tetragonal Cs5Rb2Ni2F11 (space group I4mm) by a learned potential, harmonic, on a structure that the potential relaxed and DFT didn't → lowest Γ-point optical phonon frequency from a machine-learned potential (negative if imaginary) 18 cm⁻¹, highest zone-centre mode wavenumber from an ML force field neglecting LO/TO splitting 478 cm⁻¹, minimum phonon frequency over cell-doubling q-points with a machine-learned interatomic potential (negative values denote imaginary frequencies) 9 cm⁻¹, largest imaginary phonon frequency from a machine-learning potential (given as negative, 0 if none) 0 cm⁻¹, highest phonon wavenumber calculated with a machine-learning force field 492 cm⁻¹, average phonon frequency from a machine-learning interatomic potential 173 cm⁻¹
V3Cr3BP2 (space group P-62m) by PET-OMat, harmonic (on a structure that the potential relaxed and DFT didn't) → lowest Γ-point optical phonon frequency from a machine-learned potential (negative if imaginary) 148 cm⁻¹, highest zone-centre mode wavenumber from an ML force field neglecting LO/TO splitting 638 cm⁻¹, minimum phonon frequency over cell-doubling q-points with a machine-learned interatomic potential (negative values denote imaginary frequencies) 119 cm⁻¹, largest imaginary phonon frequency from a machine-learning potential (given as negative, 0 if none) 0 cm⁻¹, highest phonon wavenumber calculated with a machine-learning force field 675 cm⁻¹, average phonon frequency from a machine-learning interatomic potential 298 cm⁻¹
orthorhombic LiAlS2 (space group Pna21) by a learned potential, harmonic, on a structure that the potential relaxed and DFT didn't → lowest Γ-point optical phonon frequency from a machine-learned potential (negative if imaginary) 98 cm⁻¹, highest zone-centre mode wavenumber from an ML force field neglecting LO/TO splitting 485 cm⁻¹, minimum phonon frequency over cell-doubling q-points with a machine-learned interatomic potential (negative values denote imaginary frequencies) 74 cm⁻¹, largest imaginary phonon frequency from a machine-learning potential (given as negative, 0 if none) 0 cm⁻¹, highest phonon wavenumber calculated with a machine-learning force field 548 cm⁻¹, average phonon frequency from a machine-learning interatomic potential 298 cm⁻¹
KYMgCl6 (space group P312) by a learned potential, harmonic, on a structure that the potential relaxed and DFT didn't → lowest Γ-point optical phonon frequency from a machine-learned potential (negative if imaginary) -31 cm⁻¹, highest zone-centre mode wavenumber from an ML force field neglecting LO/TO splitting 287 cm⁻¹, minimum phonon frequency over cell-doubling q-points with a machine-learned interatomic potential (negative values denote imaginary frequencies) -13 cm⁻¹, largest imaginary phonon frequency from a machine-learning potential (given as negative, 0 if none) -31 cm⁻¹, highest phonon wavenumber calculated with a machine-learning force field 329 cm⁻¹
Be2MnF6 (space group C2/c) by PET-OMat, harmonic (on a structure that the potential relaxed and DFT didn't) → lowest Γ-point optical phonon frequency from a machine-learned potential (negative if imaginary) 75 cm⁻¹, highest zone-centre mode wavenumber from an ML force field neglecting LO/TO splitting 855 cm⁻¹, minimum phonon frequency over cell-doubling q-points with a machine-learned interatomic potential (negative values denote imaginary frequencies) 48 cm⁻¹, largest imaginary phonon frequency from a machine-learning potential (given as negative, 0 if none) 0 cm⁻¹, highest phonon wavenumber calculated with a machine-learning force field 932 cm⁻¹, average phonon frequency from a machine-learning interatomic potential 374 cm⁻¹
orthorhombic Na2NiO2 (space group Cmc21) by PET-OMat, harmonic (on a structure that the potential relaxed and DFT didn't) → lowest Γ-point optical phonon frequency from a machine-learned potential (negative if imaginary) -24 cm⁻¹, highest zone-centre mode wavenumber from an ML force field neglecting LO/TO splitting 569 cm⁻¹, minimum phonon frequency over cell-doubling q-points with a machine-learned interatomic potential (negative values denote imaginary frequencies) -17 cm⁻¹, largest imaginary phonon frequency from a machine-learning potential (given as negative, 0 if none) -24 cm⁻¹, highest phonon wavenumber calculated with a machine-learning force field 633 cm⁻¹
rhombohedral Li3Co5O8 (space group R-3m) by a learned potential, harmonic, on a structure that the potential relaxed and DFT didn't → lowest Γ-point optical phonon frequency from a machine-learned potential (negative if imaginary) 168 cm⁻¹, highest zone-centre mode wavenumber from an ML force field neglecting LO/TO splitting 661 cm⁻¹, minimum phonon frequency over cell-doubling q-points with a machine-learned interatomic potential (negative values denote imaginary frequencies) 81 cm⁻¹, largest imaginary phonon frequency from a machine-learning potential (given as negative, 0 if none) 0 cm⁻¹, highest phonon wavenumber calculated with a machine-learning force field 661 cm⁻¹, average phonon frequency from a machine-learning interatomic potential 389 cm⁻¹
orthorhombic GdOF (space group Pnma) by a learned potential, harmonic, on a structure that the potential relaxed and DFT didn't → lowest Γ-point optical phonon frequency from a machine-learned potential (negative if imaginary) 78 cm⁻¹, highest zone-centre mode wavenumber from an ML force field neglecting LO/TO splitting 546 cm⁻¹, minimum phonon frequency over cell-doubling q-points with a machine-learned interatomic potential (negative values denote imaginary frequencies) 51 cm⁻¹, largest imaginary phonon frequency from a machine-learning potential (given as negative, 0 if none) 0 cm⁻¹, highest phonon wavenumber calculated with a machine-learning force field 565 cm⁻¹, average phonon frequency from a machine-learning interatomic potential 272 cm⁻¹
LaNi2H7 (space group P6/mmm) by PET-MAD, harmonic (on a structure that the potential relaxed and DFT didn't) → lowest Γ-point optical phonon frequency from a machine-learned potential (negative if imaginary) -391 cm⁻¹, highest zone-centre mode wavenumber from an ML force field neglecting LO/TO splitting 1400 cm⁻¹, minimum phonon frequency over cell-doubling q-points with a machine-learned interatomic potential (negative values denote imaginary frequencies) -361 cm⁻¹, largest imaginary phonon frequency from a machine-learning potential (given as negative, 0 if none) -391 cm⁻¹, highest phonon wavenumber calculated with a machine-learning force field 1607 cm⁻¹
monoclinic Cu2RhO3 (space group C2/m) by PET-OMat, harmonic, on a structure that the potential relaxed and DFT didn't → lowest Γ-point optical phonon frequency from a machine-learned potential (negative if imaginary) 57 cm⁻¹, highest zone-centre mode wavenumber from an ML force field neglecting LO/TO splitting 662 cm⁻¹, minimum phonon frequency over cell-doubling q-points with a machine-learned interatomic potential (negative values denote imaginary frequencies) -40 cm⁻¹, largest imaginary phonon frequency from a machine-learning potential (given as negative, 0 if none) -40 cm⁻¹, highest phonon wavenumber calculated with a machine-learning force field 668 cm⁻¹
triclinic FeO (space group P-1) by a learned potential, harmonic, on a structure that the potential relaxed and DFT didn't → lowest Γ-point optical phonon frequency from a machine-learned potential (negative if imaginary) 34 cm⁻¹, highest zone-centre mode wavenumber from an ML force field neglecting LO/TO splitting 608 cm⁻¹, minimum phonon frequency over cell-doubling q-points with a machine-learned interatomic potential (negative values denote imaginary frequencies) -74 cm⁻¹, largest imaginary phonon frequency from a machine-learning potential (given as negative, 0 if none) -74 cm⁻¹, highest phonon wavenumber calculated with a machine-learning force field 630 cm⁻¹; vs experimental value: FeO (rock salt, Fm-3m): highest zone-centre phonon = 320 cm⁻¹ (inelastic neutron scattering)
hexagonal MnPO3F (space group P63mc) by a learned potential, harmonic, on a structure that the potential relaxed and DFT didn't → lowest Γ-point optical phonon frequency from a machine-learned potential (negative if imaginary) 111 cm⁻¹, highest zone-centre mode wavenumber from an ML force field neglecting LO/TO splitting 1124 cm⁻¹, minimum phonon frequency over cell-doubling q-points with a machine-learned interatomic potential (negative values denote imaginary frequencies) 81 cm⁻¹, largest imaginary phonon frequency from a machine-learning potential (given as negative, 0 if none) 0 cm⁻¹, highest phonon wavenumber calculated with a machine-learning force field 1253 cm⁻¹, average phonon frequency from a machine-learning interatomic potential 464 cm⁻¹
orthorhombic Sc2Sn (space group Pnma) by a learned potential, harmonic, on a structure that the potential relaxed and DFT didn't → lowest Γ-point optical phonon frequency from a machine-learned potential (negative if imaginary) 67 cm⁻¹, highest zone-centre mode wavenumber from an ML force field neglecting LO/TO splitting 252 cm⁻¹, minimum phonon frequency over cell-doubling q-points with a machine-learned interatomic potential (negative values denote imaginary frequencies) 46 cm⁻¹, largest imaginary phonon frequency from a machine-learning potential (given as negative, 0 if none) 0 cm⁻¹, highest phonon wavenumber calculated with a machine-learning force field 252 cm⁻¹, average phonon frequency from a machine-learning interatomic potential 162 cm⁻¹
orthorhombic Cs4Ag3InTe4Cl2 (space group C222) by PET-MAD, harmonic (on a structure that the potential relaxed and DFT didn't) → lowest Γ-point optical phonon frequency from a machine-learned potential (negative if imaginary) 18 cm⁻¹, highest zone-centre mode wavenumber from an ML force field neglecting LO/TO splitting 168 cm⁻¹, minimum phonon frequency over cell-doubling q-points with a machine-learned interatomic potential (negative values denote imaginary frequencies) 6 cm⁻¹, largest imaginary phonon frequency from a machine-learning potential (given as negative, 0 if none) 0 cm⁻¹, highest phonon wavenumber calculated with a machine-learning force field 171 cm⁻¹, average phonon frequency from a machine-learning interatomic potential 70 cm⁻¹
trigonal Ba2Ni3C6 (space group P-3m1) by PET-OMat, harmonic (on a structure that the potential relaxed and DFT didn't) → lowest Γ-point optical phonon frequency from a machine-learned potential (negative if imaginary) 39 cm⁻¹, highest zone-centre mode wavenumber from an ML force field neglecting LO/TO splitting 1468 cm⁻¹, minimum phonon frequency over cell-doubling q-points with a machine-learned interatomic potential (negative values denote imaginary frequencies) 17 cm⁻¹, largest imaginary phonon frequency from a machine-learning potential (given as negative, 0 if none) 0 cm⁻¹, highest phonon wavenumber calculated with a machine-learning force field 1468 cm⁻¹, average phonon frequency from a machine-learning interatomic potential 503 cm⁻¹
orthorhombic Rb2Ag2ZrS4 (space group C222), element: Rb by a learned potential, harmonic, on a structure that the potential relaxed and DFT didn't → lowest Γ-point optical phonon frequency from a machine-learned potential (negative if imaginary) 32 cm⁻¹, highest zone-centre mode wavenumber from an ML force field neglecting LO/TO splitting 378 cm⁻¹, minimum phonon frequency over cell-doubling q-points with a machine-learned interatomic potential (negative values denote imaginary frequencies) 22 cm⁻¹, largest imaginary phonon frequency from a machine-learning potential (given as negative, 0 if none) 0 cm⁻¹, highest phonon wavenumber calculated with a machine-learning force field 401 cm⁻¹, average phonon frequency from a machine-learning interatomic potential 157 cm⁻¹